Calculated properties

crystal, symmetry, system, theory, remark, result, lab value
Hg3SnSeTe3, P4/mmm, on the lattice of Pb3SnSeTe3, HSEsol, -, density of states within about 0.2 eV of the Fermi level 0.368 states/eV per atom, -
trigonal ZrNi₂As₂, "P3̄m1, trigonal", -, r2SCAN+rVV10, -, density of states within about 0.2 eV of the Fermi level 0.614 states/eV per atom, -
triclinic RbSnAlF₆, "P1, triclinic", on the lattice of CsSnAlF6, HSE06+BSE, -, binding energy of the lowest direct exciton 1.591 eV; energy of the lowest bright exciton 4.423 eV; refractive index at 589 nm with excitons 1.692, -
orthorhombic BaMg₃O₄, "Cmmm, orthorhombic", -, HSE06, doubtful: two programs disagree under PBEsol, calculated smallest direct gap 3.910 eV, -
orthorhombic InSbS₃, "Cmc2₁, orthorhombic", -, PBEsol+D3(BJ), -, calculated band gap 0.39 eV, -
rhombohedral Zr₂Au₃In₂, "R3̄m, rhombohedral", -, r2SCAN+SOC, -, formation energy -0.43 eV/atom, -
hexagonal Sc₂SbBi, "P6₃/mmc, hexagonal", +0.5% biaxial strain in the (0001) plane, r²SCAN, -, lowest optical phonon at the zone centre (negative if imaginary) 57.35 cm⁻¹, -
hexagonal V₃Te₄, "P6₃/m, hexagonal", -, PBEsol, -, lowest optical phonon at the zone centre (negative if imaginary) 56.01 cm⁻¹, -
zinc blende InBi, -, -, r²SCAN, -, density 6.973 g/cm³; mean distance to the nearest neighbour 2.926 Å; lattice constant a 6.757 Å; mean distance from Bi to its 4 nearest neighbours 2.926 Å, -
tetragonal CoPdNi₂N, "P4/mmm, tetragonal", -, HSE12s, without LO-TO splitting, highest zone-center phonon frequency 645 cm-1, -
SrCaLa4In2N2, I4/mmm, -, PBEsol, -, formation energy -0.85 eV/atom, -
tetragonal SrC₂, "I4/mmm, tetragonal", +1.2% biaxial strain in the (110) plane, HSE06, -, volume 19.5 Å³/atom, unstrained SrC2 (I4/mmm): volume = 19.09 Å³/atom (diffraction)
rhombohedral PdAlO₂, "R3̄m, rhombohedral", -, SevenNet-0 (machine-learned potential), without LO-TO splitting, highest zone-center phonon frequency 645 cm-1, -
orthorhombic Pd₄Au, "Immm, orthorhombic", -, HSE06, -, calculated band gap 0.00 eV, -
cubic Cs₂RbAsF₆, "Fm3̄m, cubic", +1.6% uniaxial strain along [110], r²SCAN, -, "energy relative to the unstrained cell 0.417 meV/atom; uniaxial stress, positive in tension 0.401 GPa", -
tetragonal Mg₄AlSn, "P4/mmm, tetragonal", -, LDA, doubtful: it includes the strain energy of another functional's geometry, formation energy -0.04 eV/atom, -
orthorhombic Sc₂Rh₂Zn, "Immm, orthorhombic", -, r²SCAN, -, phonon-limited resistivity at 300 K 21.7 μΩ cm, -
orthorhombic CoNi₃Cu₂Sn₂, "Fmmm, orthorhombic", at 1.5 GPa, SevenNet-0 (machine-learned potential), -, volume 13.2 Å³/atom, -
Ti2TaPd3Ge3, Amm2, -, PBEsol, -, bulk modulus 182 GPa, -
monoclinic Cu₂CdSnSTe₃, "Cm, monoclinic", at 0.5 GPa, r²SCAN, -, lowest optical phonon at the zone centre (negative if imaginary) 46.77 cm⁻¹, -
orthorhombic W₂InGaO₈, "Imm2, orthorhombic", at 4.5 GPa, r²SCAN, -, density of states within about 0.4 eV of the Fermi level 0.436 states/eV per atom, -
In2Al2PAs3, P-4m2, +2% biaxial strain in the (110) plane, PBEsol, -, calculated smallest direct gap 0.605 eV, -
tetragonal MgCoO₂, "P4/mmm, tetragonal", -, PBEsol, not the ground state, bulk modulus 165 GPa, -
tetragonal Cs₂Ba₂AsSb, "P4mm, tetragonal", -, r²SCAN, -, formation energy -0.97 eV/atom, -